Computed values

* FrMgI3 [P63/mmc]: PBEsol volume per atom 40.3 Å3/atom
* SrYAgTe3 [Cmcm]: PET-OMAD-S+D3(BJ) (machine-learned potential) volume per atom 27.8 Å3/atom
* Au2Nb3 [I4/mmm], ε_[100] = +3%, uniaxial: OFR2 volume per atom 17.5 Å3/atom [experiment: unstrained Au2Nb3 (I4/mmm): volume 17.34 Å³/atom (diffraction)]
* ordered CdSe0.75Te0.25 [P3m1]: r2SCAN volume per atom 30.4 Å3/atom